First-principles data

At the DFT (PBEsol) level, SrZn2PAs [P3m1, No. 156] shows a V/N of 20.9 Å³ per atom.
According to r²SCAN+D3(BJ), Hf2ZrTiSe8 [P-3m1] (+2.4% biaxial strain in the (0001) plane) has a V/N of 25.3 Å³ per atom.
Measurements on Ru (P63/mmc) find a volume of 13.57 Å³/atom (diffraction). At the vdW-DF-cx level, hcp Ru [P63/mmc] shows a V/N of 13.5 Å³ per atom.
At the DFT (PBE) level, IrCo2Ni [P3m1] shows a V/N of 12.1 Å³ per atom.